1. Sn3H12GaN (R3m, rhombohedral): DD-r2SCANH calculated min. direct gap 6.494 eV
2. Ra2YAsO6 (Fm-3m): HSE06 calculated min. direct gap 5.054 eV
3. high-temperature hexagonal BaAl2O4, uniaxial strain ε = +1.5% along [0001]: GGA-PBEsol calculated min. direct gap 4.133 eV [measured: BaAl2O4 (P63): optical gap = 6.5 eV (roughly, at 10 K, by ultraviolet excitation spectroscopy, on a powder)]
4. CuGaSi2O6 (R32): HSE06 calculated min. direct gap 2.169 eV
5. In2Sc2AlN5 (R3m): HSE06 calculated min. direct gap 2.747 eV, hole effective mass mh* harmonically averaged over directions 0.561 m0
6. β-BeO, ε_biax = +4.5% in the (110) plane: r2SCAN+D3(BJ) calculated min. direct gap 7.305 eV [measured: unstrained BeO (P63mc): band gap = 10.5 eV (300 K, average over anisotropy)]
7. Mg2Cd2ZnS5 (Imm2): M06-SX calculated min. direct gap 3.191 eV
8. SnSi3 (P-4m2): vdW-DF-C09 calculated min. direct gap 0.470 eV
9. PbGe4O9 (C2, monoclinic): DD-PBE0 calculated min. direct gap 6.324 eV
10. Ca4AsSbO (I4mm, tetragonal), ε_biax = +1.6% in the (100) plane: r²SCAN calculated min. direct gap 1.610 eV
11. K3VO4 (I-42m, tetragonal), ε_biax = +1% in the (001) plane: LC-ωPBE calculated min. direct gap 10.69 eV
12. CaZnSbH (R-3m, rhombohedral): LDA calculated min. direct gap 1.412 eV